With DFT (PBEsol), we obtain for YSc2In2N5 (No. 166) a cell volume per atom of 12.3 A^3/atom. With DFT-LDA, we obtain for Mo4IrPt3 (No. 25) (-0.75% (001) biaxial strain) a cell volume per atom of 14.3 A^3/atom. Calculations on ordered Hf0.75Ti0.25O2 (No. 10) with DFT (PBE) yield a cell volume per atom of 12.3 A^3/atom. When Ag (P63/mmc) is measured, the volume is 17.81 Å³/atom (diffraction). Calculations on hexagonal close-packed Ag with DFT (PBEsol) yield a cell volume per atom of 16.6 A^3/atom. Experiment gives ZrGeO4 (I41/a) a volume of 10.41 Å³/atom (diffraction). Calculations on ZrGeO4 (No. 119) with r2SCAN meta-GGA yield a cell volume per atom of 12.5 A^3/atom. With r2SCAN meta-GGA, we obtain for ordered Hf0.5Zr0.5SnS4 (No. 12) a cell volume per atom of 23.7 A^3/atom. Calculations on NbWO4 (No. 31) with PET-MAD-S 1.6 (machine-learned potential) yield a cell volume per atom of 11.4 A^3/atom. Calculations on ordered Sn0.625Ge0.375O (No. 44) with r²SCAN+rVV10 yield a cell volume per atom of 15.9 A^3/atom. With r²SCAN+D3(BJ), we obtain for Ag5PS4I2 (No. 38) (+2% (001) biaxial strain) a cell volume per atom of 23.7 A^3/atom. Experimentally, RbCl (Fm-3m) at ambient pressure has a volume of 35.60 Å³/atom (diffraction). Calculations on B1 RbCl (pressurized to 6 GPa) with MACE-MPA-0 (machine-learned potential) yield a cell volume per atom of 29.5 A^3/atom. Calculations on ordered Ba0.5Ca0.5NbO3 (No. 123) (+2.25% strain applied along the [100] axis) with PET-MAD-S 1.6 (machine-learned potential) yield a cell volume per atom of 13.4 A^3/atom. With LDA+U, we obtain for Ba3ZrTi2O9 (No. 38) (remark: doubtful) a cell volume per atom of 13.1 A^3/atom. Calculations on NbAg (No. 221) with DFT (PBEsol) yield a cell volume per atom of 17.4 A^3/atom. With DFT (PBE), we obtain for HfZr2GeO8 (No. 25) a cell volume per atom of 11.3 A^3/atom. With MACE-MPA-0 (machine-learned potential), we obtain for TaNb3N4 (C2/m) (at 10 GPa) a cell volume per atom of 10.8 A^3/atom. With DFT (PBE), we obtain for Pd3ZnO4 (Pm-3n) a cell volume per atom of 11.9 A^3/atom. Calculations on Pb2ZnSeTe2 (P3m1) (at 6 GPa) with r2SCAN meta-GGA yield a cell volume per atom of 26.4 A^3/atom. Calculations on CuSnO2 (No. 129) with rVV10 yield a cell volume per atom of 15.2 A^3/atom. With optB88-vdW, we obtain for ordered Si0.5Ge0.5 (No. 8) a cell volume per atom of 21.9 A^3/atom. Calculations on ReCl6 (No. 148) with DFT-LDA (remark: doubtful) yield a cell volume per atom of 21.3 A^3/atom. Calculations on NaCuH2S2 (No. 49) (+1% (010) biaxial strain) with r2SCAN meta-GGA yield a cell volume per atom of 16.5 A^3/atom. With DFT (PBE), we obtain for SnSiO4 (F222) a cell volume per atom of 17.8 A^3/atom. Calculations on PbSi5C6 (No. 156) with GFN1-xTB (tight binding) yield a cell volume per atom of 12.2 A^3/atom. Calculations on Si4C3Ge (Amm2) with DFT (PBEsol) yield a cell volume per atom of 12.5 A^3/atom. Calculations on MoSi2C3 (No. 44) with DFT (PBE) yield a cell volume per atom of 11.4 A^3/atom. Calculations on Ru2CoNiAl4 (No. 65) with DFT (PBEsol) yield a cell volume per atom of 12.4 A^3/atom. Calculations on ordered Sn0.875Si0.125 (No. 156) (+1.5% (0001) biaxial strain) with GFN1-xTB (tight binding) yield a cell volume per atom of 33.2 A^3/atom. Calculations on V2H (No. 21) with DFT (PBE) yield a cell volume per atom of 9.9 A^3/atom. With DFT (PBE), we obtain for RhPt2Ni (P3m1) a cell volume per atom of 14.4 A^3/atom. With MACE-MPA-0+D3(BJ) (machine-learned potential), we obtain for Ga2Al2GeO8 (C2/m) (+1.2% uniaxial strain along [001]) a cell volume per atom of 10.7 A^3/atom. With DFT (PBEsol), we obtain for PdNiSi (P63/mmc) a cell volume per atom of 12.2 A^3/atom. In the lab, AgGaTe2 (I-42d) shows a volume of 29.51 Å³/atom (diffraction). With DFT (PBE), we obtain for chalcopyrite AgGaTe2 a cell volume per atom of 31.7 A^3/atom.